DFT results

compound & symmetry & case & method & remark & result & lab value \\
\hline
B2 NiMn & Pm-3m & - & PBEsol & - & volume per atom 11.8 A^3/atom & volume 13.23 Å³/atom (diffraction) \\
orthorhombic gallium niobate & Cmmm & +1.5% biaxial strain in the (001) plane & GW (G0W0 from PBE) & - & calculated band gap E_g 2.72 eV & - \\
monoclinic WSSe & P2/m & - & TPSS & - & DOS near E_F (about ±0.2 eV) 0.391 states/eV per atom & - \\
orthorhombic ordered SrHf0.5Zr0.5O3 & Amm2 & - & PBEsol & doubtful & harmonic average of the effective mass of holes over crystal directions 1.343 m₀ & - \\
tetragonal hydrogen selenide & P42nm & - & LDA & - & volume per atom 13.9 A^3/atom & - \\
BaCaTiZrO6 & F-43m & on the lattice of SrCaTiZrO6 & r2SCAN & - & calculated band gap E_g 2.96 eV & - \\
gallium(II) sulfide & - & freestanding sheet & PW91 & - & E_vac − E_CBM 3.77 eV & - \\
orthorhombic LiYAgP2 & Pmmm & - & LAK & - & calculated band gap E_g 0.00 eV & - \\
cubic ordered Cd2Sn0.5Si0.5O4 & F-43m & - & PBE & - & arithmetic mean of the Voigt and Reuss shear moduli 35.45 GPa; Young's modulus E in the Hill approximation 97.56 GPa; elastic stiffness constant C11 172.3 GPa; elastic stiffness constant C12 111.0 GPa; elastic stiffness constant C44 39.02 GPa & - \\
Sr2AlTaO6 & P4/mmm & +0.5% biaxial strain in the (001) plane & SCAN & - & harmonic average of the effective mass of holes over crystal directions 1.275 m₀ & - \\
triclinic Si3GeP4SeO & P1 & - & MACE-MPA-0 (machine-learned potential) & - & volume per atom 20.3 A^3/atom & - \\
cubic ordered Ba0.5Sr0.5RuO3 & Fm-3m & - & PBE & - & DOS near E_F (about ±0.2 eV) 0.508 states/eV per atom; degree of spin polarisation around E_F 4.15 %; maximum atom-resolved spin moment 1.205 Bohr magnetons & - \\
TaWS4 & Cm & +3.6% uniaxial strain along [100] & r2SCAN & - & calculated band gap E_g 0.00 eV & - \\
monoclinic germanium dioxide & Cc & +1.5% biaxial strain in the (001) plane & PET-OMAD-S (machine-learned potential) & - & volume per atom 16.7 A^3/atom & unstrained GeO2 (P42/mnm): volume 9.26 Å³/atom (diffraction) \\
trigonal ordered GaSe0.75S0.25 & P3m1 & -1.2% biaxial strain in the (0001) plane & PBE+D3(BJ) & - & perpendicular strain ε_⊥ along the (0001) normal 0.715 % & - \\
hexagonal TiMoN2 & P63/mmc & +2% biaxial strain in the (0001) plane & PBE+rVV10L & - & DOS near E_F (about ±0.2 eV) 0.460 states/eV per atom & - \\
B2 cobalt aluminide & Pm-3m & - & PW91 & - & DOS near E_F (about ±0.2 eV) 0.427 states/eV per atom; mean magnitude of the group velocity on the Fermi surface 2.823 10⁵ m/s; polarization-averaged intraband plasma energy 3.949 eV; direction-averaged ρλ 17.32 10⁻¹⁶ Ω m² & - \\
cubic boron arsenide & F-43m & -0.5% biaxial strain in the (001) plane & GW (G0W0 from PBE) & - & calculated direct gap E_g,dir 4.042 eV & unstrained BAs (zinc blende, F-43m): smallest direct gap 4.12 eV (300 K, spectroscopic ellipsometry) \\
AgMnAsS3 & Cc & - & MACE-MPA-0 (machine-learned potential) & not the ground state & min. optical phonon freq. at Γ (imag. as negative) 39.32 cm⁻¹ & - \\
L10 AuCu & P4/mmm & +1% biaxial strain in the (001) plane, other dimensions held & LDA & without LO-TO splitting & top zone-centre optical mode 200 cm⁻¹ & - \\
AgAuSn2 & P-3m1 & - & r2SCAN & doubtful: it includes the strain energy of another functional's geometry & formation energy -0.05 eV per atom & - \\
CdH2O2 & - & freestanding sheet & r2SCAN & without LO-TO splitting & top zone-centre optical mode 3860 cm⁻¹ & - \\
tetragonal ordered Sr0.5Ca0.5TiO3 & P4/mmm & - & r2SCAN & doubtful: it includes the strain energy of another functional's geometry & formation energy -3.44 eV per atom & - \\
monoclinic InAlO3 & Cm & +2% biaxial strain in the (010) plane & r2SCAN+rVV10 & - & calculated band gap E_g 2.18 eV & - \\
orthorhombic ordered NiP0.5As0.5 & Amm2 & +3% uniaxial strain along [010] & PBEsol & - & distance from phosphorus to the furthest atom in its first coordination sphere 2.389 Å; average strain perpendicular to the loading direction -1.025 % & - \\
CdZnSeTe & P3m1 & +0.5% biaxial strain in the (0001) plane & Stillinger-Weber (force field) & - & strain energy E_s 0.419 meV per atom; avg. in-plane stress (+ = tension) 0.480 GPa & - \\
VSi5C6 & P3m1 & spins ferromagnetic & r2SCAN & - & calculated band gap E_g 0.00 eV & - \\
monoclinic IrPtSi2 & P21/m & -1.5% biaxial strain in the (001) plane & PET-OMAD-S (machine-learned potential) & - & volume per atom 14.3 A^3/atom & - \\
tetragonal ordered Cd0.5Hg0.5S & P-4m2 & -2.25% biaxial strain in the (001) plane & Stillinger-Weber (force field) & without LO-TO splitting & top zone-centre optical mode 375 cm⁻¹ & - \\
double perovskite cesium silver indium bromide & - & - & MACE-MPA-0 (machine-learned potential) & - & volume per atom 35.5 A^3/atom & - \\
MoWTe4 & - & sheet, -0.75% biaxial strain in its plane & Stillinger-Weber (force field) & - & strain energy E_s 1.383 meV per atom; mean in-plane stress (σ_xx + σ_yy)/2 (negative in compression) -0.813 N/m & - \\
BiGaSeTe2 & - & freestanding sheet, on the lattice of BiSbSeTe2 & r2SCAN & - & ionization energy 5.71 eV & - \\